Computed values

We ran r2SCAN meta-GGA on 2H-YCuO2 ((10-10) biaxial strain, ε∥ = +2.4%, ε⊥ = 0) (remark: doubtful) and found that its mh* (harmonic average over directions) is 4.305 m₀.
When AgC2N3 [#62] (biaxially strained by -2.4% in the (100) plane) is calculated with HSE12s, the theoretical minimum direct band gap is 5.192 eV.
We ran MS-B86bl on Al4As3N [Pm-3m] and found that its density of states within about 0.2 eV of the Fermi energy is 0.352 states/eV per atom.
When Hf2O [#164] is calculated with r2SCAN meta-GGA, the theoretical VBM–CBM gap is 0.0 eV.
When Bi2Se3 [#159] (biaxially strained by +1% in the (10-10) plane) is calculated with GFN1-xTB (tight binding), the total energy per atom referenced to zero strain is 1.183 meV/atom and the average in-plane stress (σxx + σyy)/2 (tensile > 0) is 0.720 GPa.
When CsTl2NbTe4 [#121] is calculated with AK13, the mh* (harmonic average over directions) is 0.697 m₀.
We ran r²SCAN+rVV10 on PtSnSe3 [#2] (C2/m atomic arrangement) and found that its average volume per atom is 27 Å³ per atom.
We ran TASK on La2Pt4InSi3 [#115] ((001) biaxial strain, ε∥ = +2%, ε⊥ = 0) and found that its density of states within about 0.2 eV of the Fermi energy is 0.427 states/eV per atom.
We ran HSE06+D3 on HgO [P3221] and found that its mass density is 10.42 g/cm3. In experiments on it, the density is 11.14 g/cm³ (trigonal).
When In3Al4P4Sb3 [#160] is calculated with MACE-MPA-0 (machine-learned potential), the average volume per atom is 26 Å³ per atom.
When Ag2InSbSe4 [#119] (biaxially strained by -0.5% in the (001) plane) is calculated with HSE06 hybrid DFT, the theoretical VBM–CBM gap is 0.0 eV.
When LaWO4 [#15] is calculated with MACE-MPA-0 (machine-learned potential), the bulk modulus is 122 GPa.
We ran DFT (PBEsol) on AlB3As4 [#160] (+3% [1-100] uniaxial strain, lateral dimensions fixed) and found that its density of states within about 0.2 eV of the Fermi energy is 0.058 states/eV per atom, its total energy per atom referenced to zero strain is 8.733 meV/atom and its axial stress under uniaxial loading (tensile positive) is 6.014 GPa.
When Ag2PbS3 [Cc] is calculated with r2SCAN meta-GGA, the mass density is 5.667 g/cm3, the mean nearest-neighbor separation is 2.516 angstrom, the a-axis length is 7.190 angstrom, the lattice parameter b is 12.46 angstrom, the unit cell dimension c is 7.217 angstrom and the angle between the a and c axes of the conventional cell is 109.8 deg.
We ran PET-OMat-S (machine-learned potential) on Zr8In4Zn3Ga [#139] (remark: without LO-TO splitting) and found that its ω_max(Γ) is 227 cm^-1.
We ran r²SCAN+D4 on C4H8N10O8 [#2] and found that its average volume per atom is 9 Å³ per atom. In experiments on it, the volume is 9.79 Å³/atom (296 K, diffraction).